Simulation summary

* Rb₄TeSeS₄ (space group Cm, #8): DD-RSH-CAM computed smallest valence-to-conduction band gap at the same k-point 2.912 eV
* cubic CdO₂, -2.4% biaxial strain in the (110) plane: vdW-DF-C09 computed smallest valence-to-conduction band gap at the same k-point 1.371 eV
* Zr₃Ge₃N₈ (space group R3̄m, #166): GLLB-SC computed smallest valence-to-conduction band gap at the same k-point 3.078 eV
* In₄GaAs₃P₂ (space group R3m, #160), at 1 GPa: HSE06 computed smallest valence-to-conduction band gap at the same k-point 0.611 eV
* SnGa₂CdAs₄ (space group I4̄2m, #121): PBE0-1/3 computed smallest valence-to-conduction band gap at the same k-point 1.715 eV
* CaBaSbF (space group P4/nmm, #129): DD-PBE0 computed smallest valence-to-conduction band gap at the same k-point 2.220 eV
* Cd2HgSSe2 (space group Cmc21): LDA (remark: doubtful: the gap is so narrow that the bands may be crossed or inverted) computed smallest valence-to-conduction band gap at the same k-point 0.040 eV
* Ag₃CuSi₂Se₆ (space group P1, #1), at 0.5 GPa: DD-r2SCANH computed smallest valence-to-conduction band gap at the same k-point 1.931 eV
* BaSe₃ (space group P4̄2₁m, #113), at 1 GPa: ωB97X computed smallest valence-to-conduction band gap at the same k-point 6.732 eV [lab value: BaSe3 (P-421m) at ambient pressure: smallest direct gap 1.7 eV (powder, optical absorption edge)]
* SnSiO₄ (space group Pnc2, #30): HSE06 computed smallest valence-to-conduction band gap at the same k-point 4.613 eV, GH 69.95 GPa, Young's modulus (Voigt–Reuss–Hill average) 186.0 GPa, VRH Poisson's ratio 0.330, polycrystalline longitudinal elastic wave velocity vl 6.774 km s⁻¹, polycrystalline shear wave velocity 3.414 km s⁻¹
* r-BN (space group R3m, #160), at 1.5 GPa: HSE06 computed smallest valence-to-conduction band gap at the same k-point 6.137 eV [lab value: BN (hexagonal (layered), P63/mmc): smallest direct gap 6.42 eV (film, 300 K, photocurrent excitation spectroscopy)]
* MgSr₂H₆ (space group P3̄m1, #164): SCAN computed smallest valence-to-conduction band gap at the same k-point 3.717 eV